First-principles data

GGA-PBE run on monoclinic MoP4 (space group C2/c, monoclinic), (0 0 1) slab, 8.1 Å slab finished: work function = 4.79 eV
PBE+D3(BJ) run on trigonal WNbSe2Te2 (space group P3m1, trigonal), neutral tellurium vacancy (next to 3 Nb), 24-atom cell, μ_i = μ_i(pure element) finished: defect formation energy = 1.98 eV
EAM (force field) run on PtPd2 (space group I4/mmm), (001) surface, 11.9 Å film finished: surface energy = 1.39 J/m²
HSE run on rhombohedral ScAlN2 (space group R-3m, rhombohedral), neutral aluminum-on-scandium antisite, 28-atom host supercell finished: calculated widest gap near the Fermi level = 2.282 eV, calculated gap between filled and empty levels = 2.282 eV
HSE06@PBE run on rock-salt MgS (space group Fm-3m, cubic), (0 0 1) slab, 10.4 Å slab finished: ionization potential = 6.23 eV
GGA-PBEsol run on BaSrTiO4 (space group I4mm), (100) surface, 3.9 Å film finished: ionization potential = 4.08 eV
GGA-PBEsol run on Ag (space group Fm-3m), (001) surface, 4.1 Å film finished: work function = 4.72 eV [expt.: work function 4.64 eV (fcc, single crystal, (001) face)]
WC run on rhombohedral CdCrSe2 (space group R3m, rhombohedral), (11-20) slab, 4.2 Å slab finished: net moment = 1.00 μB per atom
HSEsol run on MoSSe (space group P63mc) finished: calculated band gap = 1.15 eV [expt.: MoSSe (Janus 1H monolayer, P3m1): optical gap 1.75 eV (monolayer, 77 K, photoluminescence)]
GGA-PBEsol run on hexagonal LiHg3 (space group P6_3/mmc, hexagonal) finished: density of states within about 0.4 eV of the Fermi level = 0.255 states/eV per atom
SevenNet-l3i5 (machine-learned potential) run on trigonal SbNbS4 (space group P3m1, trigonal), titanium on the niobium site, 1 in every 4 substituted (remark: doubtful: it includes the strain energy of another functional's geometry) finished: substitution energy = -1.04 eV
r²SCAN run on orthorhombic TiNbSi4 (space group Amm2, orthorhombic), neutral silicon vacancy (site 2 of 4), 30-atom host supercell finished: mean outward shift of the defect site's first shell of neighbours = -0.056 Å, largest shift of a host atom = 0.270 Å